HSE gives a (001)-oriented slab of Ni2Pt (thickness ≈ 11 Å, Co substituted for the outermost Ni) (remark: doubtful: the cells may be in different spin or electronic states, so their differences needn't come from the stated change) a vacuum work function of 4.78 eV.
HSE gives Ti6O [C2/m] a DOS within ~0.4 eV of EF of 0.497 states/eV per atom.
GGA-PBEsol predicts that ZnMgSr2 [R3m] has a formation energy from the elements of -0.03 eV atom⁻¹.
r2SCAN+rVV10 gives the Si2GeSn (110) surface [Fmm2] (13.0 Å thick hydrogen-passivated film) an E_vac − E_VBM of 4.54 eV.
SevenNet-0 (machine-learned potential) gives the MnBaAs2O8 (100) surface [C2/m] (4.0-Å-thick slab) (remark: not the ground state) a surface formation energy of 1.24 J/m^2.
MACE-MPA-0+D3(BJ) (machine-learned potential) predicts that Be2Ge2PSb3 [C2] has a θD from elastic constants of 278.3 K.
MVS predicts that the gallium phosphide (001) surface [P42/mnm] (7.7-Å-thick slab) has a calculated smallest direct gap of 2.342 eV. Measurements on bulk GaP (zincblende, F-43m) find a smallest direct gap of 2.78 eV (300 K, at zone centre).
r2SCAN+D3(BJ) predicts that Zn replacing Hg in mercury tungstate [C2/c] (1/4 substitution) has a calculated max. energy gap near EF of 2.790 eV and a calculated energy separation between the highest filled and lowest empty states of 2.790 eV.
r²SCAN predicts that neutral Y on the Sn site (12-fold site) in Sn3Y2Sb [I41/amd] (24 atoms per supercell) has an average outward displacement of the defect's nearest neighbors of -0.071 Å and a maximum atomic displacement in the host lattice of 0.400 Å.
r2SCAN+rVV10 predicts that Pb2CdS3 [Imm2] has a calculated smallest direct gap of 1.476 eV.
HSE gives the (010) surface of Pb4SnSTe4 [Cm] (4.6 Å film) a calculated smallest direct gap of 1.643 eV.
HSEsol predicts that γ-CuTi [P4/nmm] has a DOS within ~0.4 eV of EF of 0.421 states/eV per atom.
GGA-PBEsol gives Ru replacing Al in double perovskite strontium aluminum niobate (1/4 substitution) a substitution energy E_sub of 6.10 eV.
GGA-PBEsol gives a neutral missing Ca atom in Pd6NbCa [P4/mmm] (32-site supercell, all Δμ = 0 relative to the elemental phases) (remark: doubtful) a ΔEf of 3.76 eV.
r²SCAN predicts that Pd substituting for Ni (site 1 of 5) in Cr3Ni12Zn [P4/mmm] (8.33% Pd) has a DOS within ~0.4 eV of EF of 1.094 states/eV per atom, a spin polarisation of the electronic states near the Fermi level of 30.94 %, a total magnetization of the cell of 8.12 Bohr magnetons and a largest atomic spin magnetic moment of 3.065 Bohr magnetons.
HSE predicts that the Ga2PAs (010) surface [P21/m] (17.6-Å-thick slab) has a mean nearest-neighbour distance of 2.344 Å, a height difference between the highest and lowest nuclei in the film of 16.29 Å and a shortest interatomic distance of 2.281 Å.
OFR2 predicts that Ag replacing Hf in Ni2HfSi2 [I4/mmm] (1/5 substitution) (remark: doubtful: it includes the strain energy of another functional's geometry) has a substitution energy E_sub of 3.55 eV.
HSE06+BSE gives HZO [Pmn21] a power reflection coefficient at 589 nm of 17.49 % and a real refractive index (589 nm) of 2.438.
GGA-PBEsol predicts that a neutral missing O atom (next to 2 Ru) in RuTiSr3O7 [I4mm] (48-site supercell, all Δμ = 0 relative to the elemental phases) (remark: doubtful) has a ΔEf of 3.56 eV.
GGA-PBEsol gives the Zr7Hf2 (10-10) surface [P-62m] (7.5-Å-thick slab) a DOS within ~0.2 eV of EF of 1.631 states/eV per atom.
HSE12s gives Ga replacing Ge in Mg6SrGe2 [P4/mmm] (1/8 substitution) a DOS within ~0.4 eV of EF of 0.296 states/eV per atom.
r²SCAN gives the CrMo8W2 (001) surface [C2/m] (13.4-Å-thick slab) a mean nearest-neighbour distance of 2.615 Å, a height difference between the highest and lowest nuclei in the film of 12.43 Å and a shortest interatomic distance of 2.495 Å.
HSE gives β-tellurium trioxide a calculated max. energy gap near EF of 2.868 eV and a calculated energy separation between the highest filled and lowest empty states of 2.868 eV. Experimentally, it has a band gap of 3.25 eV (VF3-type rhombohedral (phase I, beta-TeO3), powder).
r²SCAN gives the GaMnTiC (10-10) surface [P63mc] (10.2-Å-thick slab) (remark: doubtful: the cell isn't fully relaxed) a DOS within ~0.2 eV of EF of 0.526 states/eV per atom, a spin polarisation of the electronic states near the Fermi level of 28.05 % and a largest atomic spin magnetic moment of 3.320 Bohr magnetons.